DFT-r2SCAN predicts that Ru₄GeSi₃ (space group P2₁) (remark: doubtful: the gap is so narrow that the bands may be inverted) has an average electron effective mass of 1.39 m₀.
DFT-PBE gives Ag₃Al (space group I4/mmm) a V/N of 17.1 Å³/atom.
LAK predicts that K4AgAuBi2 (space group C2/m) (+1% biaxial strain in the (100) plane, other dimensions held) has a hole effective mass mh* harmonically averaged over directions of 1.205 m₀.
DFT-PBEsol predicts that InGaO₃ (space group R3c) (-0.8% biaxial strain parallel to (112̄0)) has a V/N of 11.0 Å³/atom. Measurements on unstrained InGaO3 (P63/mmc) find a volume of 11.42 Å³/atom (diffraction).